Computed values

Rb4MnZr2Cl12 in R-3m | r2SCAN+rVV10 (remark: the magnetic order is undecided) | net magnetization: 0.0 μ_B/atom
OsRhAl<sub>2</sub> intermetallic in Fm-3m | phonons alone in r2SCAN, at 300 K | electron λ<sub>mfp</sub> (300 K, r2SCAN): 42.3 nm
Cd3PI3 in P-3m1 | r2SCAN+rVV10 | net magnetization: 0.0 μ_B/atom
Zr<sub>2</sub>GeAsTe<sub>2</sub> in P-4m2 | r2SCAN | bulk resistivity at room temperature: 20 μΩ cm
Ac<sub>2</sub>La<sub>4</sub>O<sub>6</sub>Te<sub>3</sub> in I4/mmm | r2SCAN | average volume per atom: 23 Å3/atom
lithium ruthenium arsenide LiRuAs in P4/nmm | linear response in PBEsol | λ<sub>e</sub>-ph: 0.20
TiSb2O5 in Pbcn | r2SCAN with independent particles and HSE06's gap | high-frequency dielectric constant ε<sub>∞</sub> in the independent-particle approximation: 5.80 | polarization anisotropy of the absorption onset: 0.39 eV | theoretical maximum solar cell efficiency for a film 500 nm thick: 20.1 % | abs. coeff. (589 nm): 1.77 per μm
strontium tantalum oxide SrTa<sub>2</sub>O<sub>6</sub> in P4/mmm | a calculation of effective masses (r2SCAN on HSE06's structure, without spin-orbit coupling) | m<sub>h</sub>* along the lightest direction: 1.39 m0 | effective hole mass m<sub>h</sub>* along the direction of largest mass: 2.39 m0 | VB1–VB2 splitting at the VBM: 0.00 eV | smallest vertical gap to the next band up among states near the conduction band edge: 0.08 eV | minimum energy spacing between the highest and second-highest valence bands near the band edge: 0.00 eV
Ba2SbTe2F3 in Aem2 | r2SCAN with spin-orbit coupling | spin splitting at the top of the valence band with the r2SCAN meta-GGA: 3 meV | Rashba parameter at the VBM (r2SCAN): 0.13 eV Å | fraction of the valence-band-edge spin texture along a single axis (r2SCAN): 100 % | overall single-axis fraction of the VBM spin texture (r2SCAN): 100 % | CBM spin splitting (r2SCAN): 139 meV
cesium fluoride CsF<sub>3</sub> in R-3m | r2SCANh | average volume per atom: 19 Å3/atom
tantalum germanide TaGe<sub>2</sub> in P6<sub>2</sub>22 | r2SCAN | average volume per atom: 16 Å3/atom [lab value: volume 15.79 Å³/atom (diffraction)]
HfF4 in P42/m | r2SCAN | ion-clamped dielectric constant: 2.61 | lowest optic-mode frequency ω<sub>opt</sub>,min: 62 cm⁻¹ | highest zone-centre vibrational frequency including the LO shift: 648 cm⁻¹ | greatest of the three principal refractive indices: 1.62 | maximum principal value of the hafnium Born effective charge tensor: 5.36 e